Simulation summary

Q: What does revPBE give for Li1 Pd2 Y3 Zn2 (space group R-3m)?
A: The energy of formation is -0.36 eV/atom.

Q: What does PBEsol give for a 2D slab of Bi1 Se4 Ta1 (in-plane uniaxial ε = +1%, ⊥ shortest lattice translation, other dimensions kept constant)?
A: The density of states within about 0.2 eV of the Fermi level is 0.292 states/eV per atom, the energy relative to the unstrained cell is 0.789 meV/atom and the uniaxial stress, positive in tension is 0.660 N/m.

Q: What does PBE give for a 2D slab of Ge1 S1 Se1?
A: The mean distance to the nearest neighbour is 2.475 Å, the height between the outermost atoms is 3.124 Å, the lattice constant a is 3.534 Å, the lattice constant b is 18.35 Å and the mean distance from the Ge site to its 6 nearest neighbours is 2.507 Å.

Task: estimate the PET-OMAD-S (machine-learned potential) result for tetragonal lanthanum carbide (remark: without LO-TO splitting).
Answer: top optical phonon 1612 cm-1

Q: What does PBEsol+D3 give for Bi1 K4 O5 P1 (space group Amm2)?
A: The energy of formation is -1.58 eV/atom.

Q: What does MACE-MPA-0 (machine-learned potential) give for Cd2 Mo1 O6 Si1 (space group Fm-3m) (remark: without LO-TO splitting)?
A: The top optical phonon is 828 cm-1.

In the lab, WP (Pnma) at ambient pressure shows a band gap of 0 eV (a metal, no gap).
Q: What does PBE give for MnP-type WP (space group Pnma) (at 6 GPa)?
A: The computed band gap is 0.00 eV.

Task: estimate the PBE result for a 2D slab of Hf1 Se2 Te2 V1 (uniaxial strain of +1% parallel to the shortest primitive vector).
Answer: net moment 0.23 μB/atom

Task: estimate the PBEsol result for ordered Si2.5Ge0.5C2 (space group Cm) (under biaxial strain of +2.4% in the (001) plane, other dimensions fixed) (remark: doubtful).
Answer: energy relative to the unstrained cell 15.31 meV/atom

Task: estimate the r²SCAN result for Hf1 S4 Sn1 (space group Cmmm).
Answer: longest distance from S to its first shell of neighbours 2.650 Å

Q: What does RPBE give for InLiH2F2 (space group R3m) (at 8 GPa)?
A: The mean electron mass is 0.49 m_e.

Q: What does PBE give for Cu2 Ge1 Pb1 Se4 (space group I-4) ((001) in-plane biaxial strain of -1.5%)?
A: The energy relative to the unstrained cell is 1.695 meV/atom and the mean in-plane stress, positive in tension is -0.672 GPa.